Simulation summary

- wurtzite MgTe, +1% (0001) biaxial strain: GGA-PBE static dielectric constant 8; vs observed: unstrained MgTe (β, wurtzite, P63mc): static permittivity = 6.1
- MgZn3Se4 [Pm]: GGA-PBEsol mean distance from the Se site to its 4 nearest neighbours 2.477 Å
- rock-salt AsLa, under an applied pressure of 2 GPa: r2SCAN meta-GGA (remark: without LO-TO splitting) highest zone-center phonon 129 cm⁻¹
- Cu2InAlO4 [P-3m1]: GGA-PBE lowest optical phonon at the zone centre (negative if imaginary) 51.97 cm⁻¹
- monoclinic O₃W [P2₁/c, monoclinic], +0.8% [001] uniaxial strain: GGA-PBE (remark: doubtful: the cells may differ in a second way, such as a distortion that only some of them made, so their differences needn't come from the stated change) volume 14 Å³ per atom; vs observed: unstrained O3W (P21/c): volume = 13.24 Å³/atom (diffraction)
- ordered Mg₀.₅Zn₀.₅O [P3m1, trigonal], P3m1-ordered, unlike-pair fraction 33%: GGA-PBE energy relative to the P3m1 order with 17% unlike pairs -2.226 meV/atom
- AlN [F-43m]: r2SCAN meta-GGA Poisson's ratio (Hill average) 0.237, Vickers hardness (empirical estimate) 20.33 GPa, longitudinal speed of sound in a polycrystal 10.94 km/s, transverse speed of sound in a polycrystal 6.419 km/s, elastic Debye temperature 970.0 K; vs observed: AlN (P63mc): Poisson's ratio = 0.25 (ceramic, hot-pressed), longitudinal speed of sound = 10500 m/s (ceramic), Debye temperature = 988 K (300 K); AlN (wurtzite, P63mc): Knoop hardness = 1200 kgf/mm² (300 K), transverse speed of sound = 6333 m/s
- NbPBr [P-6m2]: DFT-LDA (remark: doubtful) density of states within about 0.2 eV of the Fermi level 0.390 states/eV per atom
- AgB₂CoY [I4̄m2, tetragonal]: r2SCAN meta-GGA density of states within about 0.2 eV of the Fermi level 0.550 states/eV per atom, spin polarisation near the Fermi level -11.89 %, largest spin moment on one atom 1.237 μB
- GeN₂OSi [Cc, monoclinic]: DFT-LDA calculated band gap 3.7 eV
- AlCNbTi [P6₃mc, hexagonal]: optB88-vdW (remark: doubtful: it includes the strain energy of another functional's geometry) formation energy -0.7 eV per atom
- ordered InAs₀.₅P₀.₅ [P4̄m2, tetragonal]: GGA-PBE density 4.962 g/cm³, mean distance to the nearest neighbour 2.617 Å, lattice constant a 4.297 Å, lattice constant c 6.080 Å, mean distance from the In site to its 4 nearest neighbours 2.632 Å